{"compound": "Ti2La2O7", "space_group": "P21", "method": "r2SCAN+U, at 300 K with vibrations", "V(300 K) from r2SCAN+U including phonons [Å3/atom]": 12.89, "measured": "volume 12.65 Å³/atom (diffraction)"}
{"compound": "SrMn2O3", "space_group": "P-3m1", "method": "r2SCAN+U, at 300 K with vibrations", "V(300 K) from r2SCAN+U including phonons [Å3/atom]": 12.98}